{"compound": "MgPdO₃", "space_group": "#161", "method": "r2SCAN", "average volume per atom [Å3/atom]": 10.3}
{"compound": "Ca4Ti2Ta3N9", "space_group": "P2/m", "method": "PBEsol", "average volume per atom [Å3/atom]": 11.4}
{"compound": "yttrium hexaboride (YB₆)", "space_group": "#221", "method": "r2SCAN", "average volume per atom [Å3/atom]": 9.8}
{"compound": "RbNa₂PO₄", "space_group": "#33", "method": "r2SCAN", "average volume per atom [Å3/atom]": 14.4}
{"compound": "Ni₂Ga₂Al", "space_group": "#164", "method": "r2SCAN", "average volume per atom [Å3/atom]": 13.5}
{"compound": "gallium monoselenide (GaSe)", "space_group": "#140", "experiment": "GaSe (P63/mmc): volume = 24.13 Å³/atom (diffraction)", "method": "HSE06+D3", "average volume per atom [Å3/atom]": 23.4}
{"compound": "TlSe-type thallium indium sulfide", "experiment": "TlInS2 (P63/mmc): volume = 23.63 Å³/atom (diffraction)", "method": "r2SCAN+rVV10", "average volume per atom [Å3/atom]": 25.3}
{"compound": "TlCuO", "space_group": "#15", "method": "r2SCANh", "average volume per atom [Å3/atom]": 19.5}
{"compound": "Li₄YMg₁₂Al₁₂", "space_group": "#217", "method": "r2SCAN", "average volume per atom [Å3/atom]": 19.5}
{"compound": "molybdenum(III) fluoride (MoF₃)", "space_group": "#12", "experiment": "MoF3 (Pm-3m): volume = 14.81 Å³/atom (diffraction)", "method": "r2SCAN+rVV10", "average volume per atom [Å3/atom]": 12.9}
{"compound": "TiNb2C3", "space_group": "I4/mmm", "method": "r2SCAN", "average volume per atom [Å3/atom]": 10.9}
{"compound": "Ti₅N₆", "space_group": "#12", "method": "r2SCAN", "average volume per atom [Å3/atom]": 10.0}
{"compound": "MnTe5", "space_group": "Cmmm", "method": "r2SCAN+rVV10", "average volume per atom [Å3/atom]": 30.6}
{"compound": "BiTiSbO₆", "space_group": "#149", "method": "vdW-DF-cx", "average volume per atom [Å3/atom]": 13.1}
{"compound": "SrLaZnTl", "space_group": "#2", "method": "r2SCAN", "average volume per atom [Å3/atom]": 31.8}
{"compound": "WB₂S₄", "space_group": "#143", "method": "r2SCAN+rVV10", "average volume per atom [Å3/atom]": 16.2}